Computed values

In experiments on BaZnOS (Cmcm), the optical gap is 3.9 eV (give or take 0.3, at an unstated temperature, by diffuse-reflectance spectroscopy). orthorhombic BaZnOS (Cmcm) was studied in r2SCAN meta-GGA, where its computed E_gap equals 2.69 eV.
The (112) surface of tetragonal AgCuZnSnTe₄ (I4̄) was studied in r2SCAN meta-GGA (remark: on the Te side of (112), next to Te), where its energy barrier for dissociating gaseous H₂ on the surface (r²SCAN) equals 0.63 eV and its TS energy for H₂ bond scission calculated with the r2SCAN meta-GGA equals 0.63 eV.